Simulation summary

When HfZrSe2Te2 [Pm] is calculated with PBE+D3(BJ), the heat of formation is -1.09 eV atom⁻¹. We ran PET-OMat-S+D3(BJ) (machine-learned potential) on Cd2AsP3 [C2] and found that its heat of formation is -0.04 eV atom⁻¹. We ran PBE on SnGeSi2O8 [C2] and found that its heat of formation is -2.10 eV atom⁻¹. We ran PBEsol on orthorhombic TiNiSi [Pnma] (remark: doubtful: it includes the strain energy of another functional's geometry) and found that its heat of formation is -0.91 eV atom⁻¹. When SnSSe [C2/m] is calculated with PBE+D3 (remark: doubtful: it includes the strain energy of another functional's geometry), the heat of formation is -0.41 eV atom⁻¹. We ran SevenNet-0 (machine-learned potential) on ZnGeO3 (zinc metagermanate) [C2/m] and found that its heat of formation is -1.58 eV atom⁻¹. When YScTa2O8 [P1] is calculated with MACE-MPA-0 (machine-learned potential), the heat of formation is -3.33 eV atom⁻¹. We ran r2SCAN on Cd4Mg2Zn2Se3Te5 [Pm] and found that its heat of formation is -0.75 eV atom⁻¹. We ran PBE on Ti2PtNiSi2 [P2_1/m] (remark: doubtful: it includes the strain energy of another functional's geometry) and found that its heat of formation is -0.91 eV atom⁻¹. We ran rSCAN on SnGe4Se2Te3 [Cm] (remark: doubtful: it includes the strain energy of another functional's geometry) and found that its heat of formation is -0.10 eV atom⁻¹. We ran PET-MAD-S 1.6+D3(BJ) (machine-learned potential) on Cs3CdPb2F9 [P-3m1] and found that its heat of formation is -2.75 eV atom⁻¹. When CuInSnGeO6 [R3] is calculated with PBE, the heat of formation is -1.32 eV atom⁻¹. We ran LDA on AsSbSeTe2 [R3m] (remark: doubtful: it includes the strain energy of another functional's geometry) and found that its heat of formation is -0.11 eV atom⁻¹. When HfZrAl6 [Cmcm] is calculated with PBE, the heat of formation is -0.45 eV atom⁻¹. We ran PET-OMAD-S (machine-learned potential) on luzonite AlGa3As4 and found that its heat of formation is -0.34 eV atom⁻¹. We ran vdW-DF-C09 on rock-salt CsCl [Fm-3m] and found that its heat of formation is -2.40 eV atom⁻¹. Experimentally, CsCl (Pm-3m) has a formation enthalpy of -442.9 kJ/mol (compiled standard enthalpy). When ZrTiN [Cmmm] is calculated with r2SCAN+SOC (remark: doubtful: it includes the strain energy of another functional's geometry), the heat of formation is -1.39 eV atom⁻¹. We ran PET-OMAD-S (machine-learned potential) on HfSeTe [P3m1] (remark: doubtful: it includes the strain energy of another functional's geometry) and found that its heat of formation is -1.07 eV atom⁻¹. When KSn2Cl5 [I4/mcm] is calculated with SCAN (remark: doubtful: it includes the strain energy of another functional's geometry), the heat of formation is -1.42 eV atom⁻¹. When Hf2TiGeO8 [P1] is calculated with PBE, the heat of formation is -2.92 eV atom⁻¹. When ferroselite (iron diselenide) is calculated with PBEsol (remark: doubtful: it includes the strain energy of another functional's geometry), the heat of formation is -0.46 eV atom⁻¹. When FeSe2 (Pnnm) is measured, the formation enthalpy is -108.7 kJ/mol (powder, 298.15 K, assessed thermochemical data). We ran PBEsol on CoCu2 [C2/m] and found that its heat of formation is 0.13 eV atom⁻¹. We ran PBEsol+D3(BJ) on orthorhombic BaBr2 [Pnma] (remark: doubtful: it includes the strain energy of another functional's geometry) and found that its heat of formation is -2.71 eV atom⁻¹. Experimentally, it has a formation enthalpy of -757.3 kJ/mol (298 K). We ran SCAN on NaAlGe [P4/nmm] (remark: doubtful: it includes the strain energy of another functional's geometry) and found that its heat of formation is -0.23 eV atom⁻¹.